formula & symmetry & case & method & remark & result & observed \\
\hline
intermetallic Fe$_{3}$Co & Cmmm & (010) face, 4.0 Å film & DFT-r2SCAN & - & magnetic moment 2.62 μB per atom & - \\
magnesium zinc oxide (Mg$_{5}$ZnO$_{6}$) & - & slab model of the (100) surface, about 13 Å thick & DFT-PBEsol & - & ionization energy 5.06 eV & - \\
M'-type YTaO$_{4}$ & - & - & SCAN & doubtful: it includes the strain energy of another functional's geometry & formation energy -3.61 eV per atom & formation enthalpy -2067 kJ/mol (M' monoclinic, powder, 298 K, oxide melt solution calorimetry with literature oxide enthalpies) \\
ordered Sn$_{0.25}$Ge$_{0.375}$Si$_{0.375}$ & Pm & neutral germanium-on-silicon antisite defect (Ge$_\text{Si}$) (next to 1 Ge and 3 Sn), 32-atom cell, from the pure elements & DFT-r2SCAN & - & formation energy -0.10 eV & - \\
Si-II & - & substitutional manganese (Mn$_\text{Si}$), 1 in 32 & DFT-PBE & - & lattice constant a 4.801 Å; lattice constant c 2.654 Å; mean distance from the doped site to its 6 nearest neighbours 2.500 Å; change in volume per atom -0.364 % & - \\
10H-PbI$_{2}$ & - & 2D form, 2 layers & PBE0@PBE & - & theoretical band gap 3.83 eV & PbI2 (R-3m): band gap 2.98 eV (film, 1 layer, scanning tunnelling spectroscopy) \\
Ga$_{2}$AlAsSb$_{2}$ & P3m1 & (11$\bar{2}$0) face, 4.2 Å film & SevenNet-l3i5 (machine-learned potential) & - & surface energy 0.40 J/m² & - \\
cesium oxide (Cs$_{2}$O) & R$\bar{3}$m & (11$\bar{2}$0) face, 8.5 Å film & DFT (LDA) & - & ionization energy 2.34 eV & - \\
iridium tungsten oxide (IrWO$_{5}$) & Amm2 & (010) face, 3.9 Å film & DFT-PBE & - & density of states within about 0.2 eV of the Fermi level 0.254 states/eV per atom & - \\
alpha-Bi$_{2}$Se$_{3}$ & - & 2D form, 1 layer & DFT-HSE06 & - & electron affinity 4.87 eV & - \\
rock-salt HfC & Fm-3m & (001) surface, 9.3 Å film & RPBE & doubtful: it includes the strain energy of another functional's geometry & surface energy 1.66 J/m² & HfC (phase not stated): mean surface energy 1.825 J/m² (1773 K, multiphase equilibrium) \\
NbW$_{3}$S$_{2}$Se$_{6}$ & P3m1 & - & GFN1-xTB (tight binding) & - & density of states within about 0.4 eV of the Fermi level 0.368 states/eV per atom & - \\
ordered PtS$_{1.5}$Te$_{0.5}$ & P3m1 & neutral platinum vacancy (V$_\text{Pt}$) (next to 3 S and 3 Te), 24-atom cell, from the pure elements & PBE+D3(BJ) & - & formation energy 2.20 eV & - \\
ordered W$_{0.25}$Mo$_{0.75}$Se$_{0.25}$Te$_{1.75}$ & Pm & - & PBE+D3(BJ) & - & formation energy -0.24 eV per atom & - \\
zirconium tin selenide (ZrSn$_{3}$Se$_{8}$) & P$\bar{3}$m1 & 2D form, 2 layers & optB88-vdW & - & theoretical smallest direct gap 0.264 eV & - \\
cesium lithium indium chloride (Cs$_{2}$LiInCl$_{6}$) & Fm$\bar{3}$m & oxygen-for-chlorine substitution (O$_\text{Cl}$), 8.33% O & DFT-PBEsol & - & lattice constant a 10.15 Å; mean distance from the doped site to its 2 nearest neighbours 2.030 Å; change in volume per atom -1.871 % & - \\
ordered W$_{0.5}$Mo$_{0.5}$S$_{2}$ & P$\bar{6}$m2 & - & optB88-vdW & - & volume 18.3 Å³ per atom & - \\
intermetallic Ru$_{3}$Rh & P$\bar{6}$m2 & gold-for-ruthenium substitution (Au$_\text{Ru}$) (next to 12 Ru), under -0.5% of biaxial strain in the (0001) plane, 16.7% Au & DFT-r2SCAN & - & density of states within about 0.4 eV of the Fermi level 1.028 states/eV per atom & - \\
copper oxide (CuO) & P4$_{2}$/mmc & (101) face, 10.1 Å film & BLYP & - & density of states within about 0.2 eV of the Fermi level 0.623 states/eV per atom & - \\
ordered Mg$_{0.5}$Zn$_{0.5}$O & P$\bar{4}$m2 & - & DFT-PBEsol & - & shear modulus (Hill average) 42.42 GPa; Young's modulus (Hill average) 114.9 GPa; elastic constant C11 213.0 GPa; elastic constant C12 69.61 GPa; elastic constant C13 117.6 GPa; elastic constant C33 147.7 GPa & - \\
ordered PdGe$_{0.5}$Si$_{0.5}$ & Pmn2$_{1}$ & - & DFT-PBE & - & volume 16.0 Å³ per atom & - \\
Hg3Zn3Se3Te2S & P31m & Al substituting for Zn, 1 in 9 & DFT-PBE & - & substitution energy 0.27 eV & - \\
AlBN$_{2}$ & P3m1 & - & PET-MAD-S 1.6 (machine-learned potential) & - & volume 8.2 Å³ per atom & - \\
LaLuTaAsO$_{8}$ & Cm & - & DFT-r2SCAN & doubtful: it includes the strain energy of another functional's geometry & formation energy -2.94 eV per atom & - \\